Calculated properties

At the PET-OMAD-S (machine-learned potential) level, PbSiGe₂ (Pmm2) shows a mean atomic volume of 26.0 Å³/atom. At the DFT (PBE) level, SrAs2O6 (P-31m) shows a mean atomic volume of 13.0 Å³/atom. At the r2SCAN meta-GGA level, Ba₃HfZr₂O₉ (P4/mmm) shows a mean atomic volume of 14.7 Å³/atom. As measured, SiO2 (P3221) has a volume of 12.54 Å³/atom (diffraction). According to SevenNet-l3i5 (machine-learned potential), SiO2 (I4/mmm) has a mean atomic volume of 17.8 Å³/atom. At the DFT-LDA level, Ge₂SSe₃ (P3m1) shows a mean atomic volume of 20.7 Å³/atom. In the lab, TiO2 (P42/mnm) shows a volume of 10.40 Å³/atom (diffraction). According to DFT-LDA, TiO₂ (titania) (Fd3̄m) has a mean atomic volume of 23.6 Å³/atom. At the MACE-MPA-0 (machine-learned potential) level, SnSiO4 (P2) shows a mean atomic volume of 15.9 Å³/atom. According to DFT (PBE), Hf₂Ti₃SiCN₃ (Imm2) (at 4.5 GPa) has a mean atomic volume of 12.5 Å³/atom. At the PET-OMat-S (machine-learned potential) level, CdMnS₂ (Cm) (+1.2% axial strain in the [100] direction) shows a mean atomic volume of 24.2 Å³/atom. At the DFT-LDA level, Ca₄GeBr₄ (P4̄3m) shows a mean atomic volume of 32.9 Å³/atom. Experimentally, Ag3In (Pm-3m) has a volume of 17.79 Å³/atom (diffraction). According to DFT (PBE), α′-Ag3In (Pm-3m) has a mean atomic volume of 19.0 Å³/atom. At the PET-MAD-S 1.6 (machine-learned potential) level, Ta3MoO6 (R3) (+0.5% uniaxial strain along [0001]) shows a mean atomic volume of 11.3 Å³/atom. According to DFT (PBEsol), HfZrTi₂N₄ (Cm) has a mean atomic volume of 10.5 Å³/atom. At the MACE-MPA-0+D3(BJ) (machine-learned potential) level, PrBiTe2Cl2 (P4mm) (-0.5% uniaxial strain along [110]) shows a mean atomic volume of 27.7 Å³/atom. Experimentally, unstrained ZnS (16-layer polytype, P63mc) has a volume of 19.78 Å³/atom (diffraction). At the PET-MAD-S 1.6+D3(BJ) (machine-learned potential) level, ZnS (zinc(II) sulfide) (P6₃mc) (-0.8% (0001) biaxial strain) shows a mean atomic volume of 19.1 Å³/atom. At the MACE-MPA-0 (machine-learned potential) level, GaAl₂AsSb₂ (Imm2) (at 3 GPa) shows a mean atomic volume of 26.3 Å³/atom.